First-principles data

* Cr$_{3}$NiPb$_{4}$ [P$\bar{3}$m1]: r²SCAN computed bandgap 0.00 eV
* Bi$_{2}$Te$_{2}$Se [R$\bar{3}$m], ε$_{biax}$ = -4.5% in the (0001) plane: LDA (remark: without LO-TO splitting) highest-frequency Γ mode without LO–TO splitting 165 cm⁻¹; vs experimental value: Bi2Te2Se (R-3m): highest zone-centre phonon 155 cm⁻¹ (at 10 K, by Raman scattering, on a single crystal)
* δ-tungsten mononitride [P$\bar{6}$m2], under uniaxial strain of +0.5% in the [1$\bar{1}$00] direction: PBEsol unit cell dimension a 2.857 angstrom, lattice constant c 2.873 angstrom, volumetric mass density 16.22 g cm⁻³, average nearest-neighbor distance 2.184 angstrom, shortest W nearest-neighbour distance 2.184 angstrom, distance from tungsten to the furthest atom in its first coordination sphere 2.188 angstrom; vs experimental value: WN (hexagonal, WC type (Bh), P-6m2): a = 2.893, c = 2.826 Å (possibly oxygen-containing); unstrained WN (hexagonal, P-6m2): density 15940 kg/m³, or 15.94 g/cm³
* inverse trirutile Mn$_{2}$TeO$_{6}$ [P4$_{2}$/mnm], under uniaxial strain of -3% in the [110] direction: PBEsol (remark: doubtful) average DOS within approximately ±0.4 eV of the Fermi level 0.259 states/eV per atom, spin polarization around the Fermi energy -10.48 %
* CdZn$_{4}$Se$_{5}$ [I$\bar{4}$m2]: PBEsol computed bandgap 0.99 eV; vs experimental value: Cd0.2Zn0.8Se (alloy, zincblende, F-43m): band gap 2.37 eV (film, 300 K, spectroscopic ellipsometry)
* PdNiGe$_{2}$ [Pmc2$_{1}$], under uniaxial strain of -0.75% in the [010] direction: PBEsol average DOS within approximately ±0.2 eV of the Fermi level 0.255 states/eV per atom, strain-induced change in total energy 0.407 meV per atom, stress along the uniaxial loading direction (positive for tension) -0.899 GPa
* MgZnO$_{2}$ [Cm], ε$_{biax}$ = +0.75% in the (001) plane: LDA strain-induced change in total energy 0.742 meV per atom, average in-plane stress (tensile positive) 1.349 GPa
* Mn3AgN [P-4m2]: PBE V/N 12.5 Å³/atom; vs experimental value: Mn3AgN (Pm-3m): volume 12.99 Å³/atom (diffraction)